{"formula": "Mg₃HgTe₄", "sg": "No. 215", "case": "external pressure of 2 GPa", "xc": "PBEsol+D3", "volume [Å³/atom]": 32}
{"formula": "Ba₃Sc₂S₆", "sg": "No. 139", "xc": "r²SCAN+D3(BJ)", "volume [Å³/atom]": 27}
{"formula": "Mg₂Ga", "sg": "No. 129", "xc": "GGA-PBEsol", "volume [Å³/atom]": 20, "measured": "Mg2Ga (P-62c): volume = 20.15 Å³/atom (diffraction)"}
{"formula": "1T-germanium diiodide", "case": "biaxial ε_∥ = +1.5%, (0001) plane", "xc": "LDA", "volume [Å³/atom]": 34, "measured": "unstrained GeI2 (P-6m2): volume = 32.94 Å³/atom (diffraction)"}
{"formula": "NaSr₂RbCl₆", "sg": "No. 146", "xc": "vdW-DF2", "volume [Å³/atom]": 33}
{"formula": "NbW₄TiC₆", "sg": "No. 187", "xc": "PET-OMat-S (machine-learned potential)", "volume [Å³/atom]": 11}
{"formula": "NaAg₂InCl₆", "sg": "No. 146", "case": "biaxial ε_∥ = -4.5%, (0001) plane", "xc": "r²SCAN+D3(BJ)", "volume [Å³/atom]": 23}
{"formula": "LiVS3", "sg": "P1", "xc": "GGA-PBEsol", "remark": "doubtful: it relaxed to a cell whose proportions differ from the given one's by over 8%", "volume [Å³/atom]": 21}
{"formula": "Ga₃AlP₂Bi₂", "sg": "No. 160", "xc": "PET-OMat-S (machine-learned potential)", "volume [Å³/atom]": 27}
{"formula": "B6P2AsSb3", "sg": "P3m1", "xc": "optPBE-vdW", "volume [Å³/atom]": 16}
{"formula": "RbNa₂AgO₂", "sg": "No. 58", "xc": "PBE0+SOC", "volume [Å³/atom]": 19}
{"formula": "SrRu₂O₆", "sg": "No. 162", "xc": "HSE", "volume [Å³/atom]": 14}
{"formula": "MoAuZn", "sg": "No. 99", "xc": "GGA-PBEsol", "volume [Å³/atom]": 15}
{"formula": "WPd₂", "sg": "No. 71", "case": "biaxial ε_∥ = +2%, (001) plane", "xc": "AM05", "volume [Å³/atom]": 15}
{"formula": "SrCaCu₂As₂", "sg": "No. 164", "xc": "PET-OMat-S (machine-learned potential)", "volume [Å³/atom]": 21}
{"formula": "ScZrRuCo", "sg": "No. 216", "xc": "r²SCAN+rVV10", "remark": "doubtful: a missing or small moment may come from starting with too little spin, or none", "volume [Å³/atom]": 16}